DFT results

When Fe$_{2}$PBr (R$\bar{3}$m, rhombohedral) (at 9 GPa) is calculated with revTPSS, the net spin moment is 0.49 μ_B/atom. We ran r²SCAN on hexagonal trirubidium arsenide (+2% biaxial strain in the (0001) plane) and found that its atomic volume is 44.5 A^3/atom. We ran HSEsol on CuNiRh2F12 (P-1) and found that its net spin moment is 0.31 μ_B/atom. When ordered Mg$_{0.75}$Zn$_{0.25}$S$_{0.75}$Se$_{0.25}$ (Pmm2, orthorhombic) (-3% biaxial strain in the (001) plane, other dimensions held) is calculated with GGA-PBE, the theoretical band gap E$_{g}$ is 2.85 eV. When a nanosheet of ScBiSTe$_{2}$ is calculated with GGA-PBEsol (remark: doubtful), the electron affinity χ is 4.95 eV. When CuAlCl$_{4}$ (cuprous tetrachloroaluminate) (Cmmm, orthorhombic) is calculated with PBE+D3(BJ), the theoretical band gap E$_{g}$ is 1.20 eV. In experiments on CuAlCl4 (P-42c), the optical gap is 4.39 eV (powder, diffuse reflectance). When SnSi$_{2}$O$_{6}$ (C222, orthorhombic) (+3% biaxial strain in the (100) plane) is calculated with r²SCAN, the CBM effective mass is 0.61 mₑ. We ran PET-OMAD-S (machine-learned potential) on β-quartz silicon(IV) oxide and found that its energy difference ΔE with respect to the C2/c phase is 7.37 meV per atom.